{"compound": "ordered CsPbCl₁.₅Br₁.₅", "space_group": "P4̄m2, #115", "method": "rSCAN", "calculated smallest direct gap [eV]": 2.327, "lab value": "CsPbCl1.5Br1.5 (alloy, Pnma): band gap 2.72 eV"}